Simulation summary

| crystal | space group | system | method | volume [Å³ per atom] | observed |
|---|---|---|---|---|---|
| Pb3GeSn2 | P3m1 | at a pressure of 4 GPa | GGA-PBE | 34.1 | - |
| TiMo | Pm-3m | - | optB88-vdW | 15.7 | - |
| AgCuNiSn | R3m | - | MACE-MPA-0 (machine-learned potential) | 15.6 | - |
| ordered Ge0.5Si0.5C | R3m | - | GFN1-xTB (tight binding) | 11.8 | - |
| Nb2MoN3 | P-6m2 | at 4 GPa | PET-OMAD-S (machine-learned potential) | 10.3 | - |
| Ba2TiSnO6 | Fm-3m | at a pressure of 3 GPa | PET-OMAD-S+D3(BJ) (machine-learned potential) | 12.8 | - |
| 4H-SiC | P63mc | +2.4% uniaxial strain along [1-100] | GGA-PBE | 10.7 | unstrained SiC (51-layer polytype, R3m): volume 10.34 Å³/atom (diffraction) |
| MgGe2SnSe5 | P3m1 | - | rev-vdW-DF2 | 23.7 | - |